| compound | symmetry | functional | volume [Å³ per atom] | lab value |
|---|---|---|---|---|
| zirconium tin sulfide Zr2SnS6 | C2/m, #12 | r2SCAN+rVV10 | 23 | - |
| MgAlPO | Pca2_1, #29 | r2SCAN+rVV10 | 16 | - |
| Co-Pd-Pt compound Co6PdPt | Fm-3m, #225 | r2SCAN meta-GGA | 12 | - |
| CeHSe | I4_1md, #109 | r2SCAN meta-GGA | 19 | - |
| sodium cadmium oxide Na4CdO3 | Imm2, #44 | r2SCAN+rVV10 | 15 | - |
| Ge2NbO6 | C2/c, #15 | r2SCAN meta-GGA | 11 | - |
| YFeCo4 | F-43m | revTPSS | 13 | - |
| cobalt titanium selenide CoTi2Se4 | C2/m, #12 | DFT (PBEsol) | 17 | - |
| barium osmium carbide Ba2OsC2 | P6_3/m, #176 | r2SCAN meta-GGA | 24 | - |
| Tl2NiGeO4 | P-1, #2 | r2SCAN+U | 17 | - |
| YCoB2O6 | P2_12_12_1, #19 | r2SCAN+U | 9 | - |
| nickel cobalt tin oxide NiCoSnO5 | Cc, #9 | r2SCAN+U+rVV10 | 10 | - |
| CoWBO6 | P4/nnc, #126 | r2SCAN+U | 12 | - |
| SiO2 | I-42d, #122 | r2SCAN meta-GGA | 17 | SiO2 (P3221): volume 12.56 Å³/atom (298 K, diffraction) |
| Be5CN2 | R-3m | r2SCAN meta-GGA | 8 | - |
| scandium silver germanide Sc2Ag3Ge3 | P4/mmm, #123 | r2SCAN meta-GGA | 18 | - |
| zinc oxide Zn2O | Cmc2_1, #36 | r2SCAN meta-GGA | 13 | - |
| monoclinic RhBi2 | - | r2SCAN+rVV10 | 24 | volume 24.14 Å³/atom (diffraction) |
| tin tungsten selenide SnWSe5 | P1, #1 | r2SCAN+rVV10 | 25 | - |
| lithium indium telluride LiInTe2 | P-4m2, #115 | r2SCAN+rVV10 | 32 | - |
| manganese cobalt nickel germanide MnCoNi2Ge2 | P-3m1, #164 | r2SCAN meta-GGA | 12 | - |
| thallium niobium oxide Tl2Nb2O7 | Fd-3m, #227 | r2SCAN meta-GGA | 14 | - |
| strontium nickel oxide SrNi2O4 | P2_1/m, #11 | r2SCAN+U | 12 | - |
| KMnMoO4F | Pna2_1, #33 | r2SCAN meta-GGA | 17 | - |